DFT results

anti-NiAs-type niobium mononitride, neutral N-site vacancy, 36-atom cell, N-rich
functional: PET-OMAD-S (machine-learned potential)
formation energy: 2.4 eV

silver bismuth disulfide(11-20) slab [R-3m, #166], 6.2 Å film
functional: DFT-PBEsol
electron affinity: 4.5 eV

2H-lead(II) iodide, sheet, 3 layers
functional: DFT (LDA)
electron affinity: 4.3 eV

Mg2SnSiN4 [I-4, #82], Bi-for-Mg substitution (site 2 of 2), 1 in 8
functional: LAK
remark: doubtful: it includes the strain energy of another functional's geometry
ΔE_sub: 6.3 eV

Rh2AgCu [P1, #1]
functional: MACE-MPA-0 (machine-learned potential)
volume per atom: 15 Å^3/atom

Fe4Ni [I4/mmm], (001) surface, 21.3 Å film
functional: PET-OMat-S (machine-learned potential)
specific surface energy: 2.6 J/m2

LuHf2Zr(11-20) slab [P-6m2, #187], 4.8 Å film
functional: DFT-PBEsol
E_vac − E_F: 3.3 eV

In2GaAsSb2 [Imm2, #44]
functional: DFT-PBE
formation enthalpy: -0.1 eV/atom

tetragonal STO, Sn-for-Ti substitution, 1 in 8
functional: DFT-r2SCAN
theoretical largest eigenvalue gap in the neighborhood of the Fermi level: 2.461 eV
theoretical ε(lowest unoccupied) − ε(highest occupied): 2.461 eV
experiment: undoped SrTiO3 (I4/mcm): band gap 3.2 eV (single crystal, 4.2 K, spectroscopic ellipsometry)

NbSnS2Se2 [P2/m, #10], sheet, 2 layers
functional: DFT (LDA)
remark: doubtful: the cells may differ in a second way, such as a distortion that only some of them made, so their differences needn't come from the stated change
N(E) within ~0.2 eV of E_F: 0.423 states/eV per atom

Pt10Tl2AsP [Pmmm], neutral Pt interstitial, 28-atom cell, from the pure elements
functional: MACE-MPA-0 (machine-learned potential)
formation energy: 2.3 eV

FePt2Ni4(11-20) slab [R-3m, #166], 5.3 Å film
functional: DFT-PBE
theoretical band gap E_g: 0.0 eV